Computed values

[optB88-vdW] Ba2Ir3O8 [C2/m] (remark: doubtful: it includes the strain energy of another functional's geometry): formation energy = -1.81 eV/atom
[GGA-PBEsol] Ga2LaAg3O6 [C2/m], -2% uniaxial strain along [100]: volume = 13.7 Å³/atom
[HSE] CsHI2 [I4/mcm], -1.5% uniaxial strain along [100]: volume = 43.9 Å³/atom
[HSE06+D3(BJ)] C50H48N6Se2 [P-1]: calculated band gap = 1.28 eV
[PET-OMat-S (machine-learned potential)] MoTiNb2 [P4/mmm]: elastic constant C44 = 13.54 GPa, Poisson's ratio (Hill average) = 0.421, longitudinal speed of sound in a polycrystal = 4.958 km/s, transverse speed of sound in a polycrystal = 1.835 km/s, elastic Debye temperature = 239.7 K [lab value: MoTiNb2 (alloy, Im-3m): Debye temperature 322 K (calorimetric, T^3 term of low-temperature heat capacity)]
[HSE] Ni4Pt4RuFe [P4mm], +1.5% biaxial strain in the (110) plane: density of states within about 0.2 eV of the Fermi level = 0.408 states/eV per atom, spin polarisation near the Fermi level = -6.46 %, largest spin moment on one atom = 3.432 μB
[HSE] Cd4SnSTe4 [R-3m]: density of states within about 0.2 eV of the Fermi level = 0.117 states/eV per atom
[MACE-MPA-0 (machine-learned potential)] FeZr2Hf4As2 [Amm2], -1% uniaxial strain along [010]: energy relative to the unstrained cell = 0.855 meV/atom, uniaxial stress, positive in tension = -1.449 GPa
[r2SCAN+D3(BJ)] Hf3S3Se2Te [P3m1]: density = 6.929 g/cm³, mean distance to the nearest neighbour = 2.614 Å, lattice constant a = 3.707 Å, lattice constant c = 18.46 Å, mean distance from the Hf site to its 6 nearest neighbours = 2.634 Å
[SOGGA] La2YO4Cl [P4/mmm]: volume = 17.5 Å³/atom
[LDA+SOC] Li8AuCu [I41/a], -1% biaxial strain in the (001) plane: volume = 14.4 Å³/atom
[rVV10] C10H14MgN4O8 [P-1], at 1 GPa: volume = 8.8 Å³/atom [lab value: C10H14MgN4O8 (P-1) at ambient pressure: volume 9.69 Å³/atom (293 K, diffraction)]
[MACE-MPA-0 (machine-learned potential)] Al4RuNi2 [R3m]: lowest optical phonon at the zone centre (negative if imaginary) = 55.54 cm⁻¹
[PET-MAD-S 1.6 (machine-learned potential)] ordered Ga0.5Al0.5Se [I4/mcm], +0.5% biaxial strain in the (001) plane: volume = 24.3 Å³/atom
[DD-r2SCANH] V2HfBaO8 [P-3m1]: calculated band gap = 5.72 eV
[rSCAN] ordered BiSb2O4Br0.5Cl0.5 [I4/mmm], on the lattice of In2Sb4O8BrCl: calculated band gap = 1.11 eV
[r²SCAN] Mg3Co2Y [P6/mmm]: density of states within about 0.2 eV of the Fermi level = 0.632 states/eV per atom, spin polarisation near the Fermi level = -10.39 %, largest spin moment on one atom = 1.752 μB
[MACE-MPA-0 (machine-learned potential)] IrRb2Br5 [P4/mmm]: lowest optical phonon at the zone centre (negative if imaginary) = -40.02 cm⁻¹
[r²SCAN] Co2GdGe2 [I4/mmm]: formation energy = -0.53 eV/atom
[r²SCAN] Ag4Ni5 [I4/mmm]: density = 9.855 g/cm³, mean distance to the nearest neighbour = 2.559 Å, lattice constant a = 2.868 Å, lattice constant c = 29.70 Å, mean distance from the Ni site to its first shell of neighbours = 2.601 Å
[GGA-PBEsol] Ni9Mn2Hf [P4/mmm] (remark: without LO-TO splitting): highest zone-center phonon = 287 cm-1
[r2SCAN+rVV10] AlGa5N5As [P3m1], at 3 GPa: change in volume = -1.815 %
[GGA-PBEsol] IrCa3O6 [Fm-3m] (remark: doubtful): volume = 13.3 Å³/atom
[HSE] AlInBAs3 [P3m1], P3m1 order with 50% unlike pairs: calculated band gap = 0.47 eV